At the DFT (PBE) level, LaTi2TaO8 in I-4m2 shows an elastic constant C13 of 111.2 GPa, an elastic constant C33 of 359.4 GPa, an elastic constant C44 of 32.98 GPa, a Poisson's ratio (Hill average) of 0.359, a longitudinal speed of sound in a polycrystal of 6.530 km/s and a transverse speed of sound in a polycrystal of 3.061 km/s.
As measured, Y2O3 (Ia-3) has a = 10.604 Å (bixbyite) and a density of 5.01 g/cm³ (theoretical density). At the DFT (PBEsol) level, C-type yttria shows a lattice constant a of 10.54 Å, a density of 5.121 g/cm³ and a mean distance to the nearest neighbour of 2.240 Å.
At the DFT (PBEsol) level, FePtCo6 in P4/mmm (+3.6% shear strain between [001] and [100]) shows a density of states within about 0.2 eV of the Fermi level of 1.182 states/eV per atom, a spin polarisation near the Fermi level of -60.18 %, a largest spin moment on one atom of 2.539 μB, an energy relative to the unstrained cell of 6.672 meV/atom and a shear stress of 5.313 GPa.
In the lab, InBr3 (C2/m) at ambient pressure shows a volume of 30.33 Å³/atom (diffraction). At the DFT (LDA) level, InBr3 in P-3m1 (at 12 GPa) shows a volume of 24.1 Å³ per atom.
According to PET-MAD-S 1.6 (machine-learned potential), Sc3GaN4 in I4/mmm has a bulk modulus of 200 GPa.
At the DFT (r2SCAN) level, Ir4CoCu4Al7 in Cmm2 (remark: doubtful) shows a volume of 13.2 Å³ per atom.
According to DFT (PBEsol), CrO in P42/mmc has a largest spin moment on one atom of 3.019 μB.
At the DFT (PBE) level, MnV in P-6m2 shows a calculated band gap of 0.00 eV.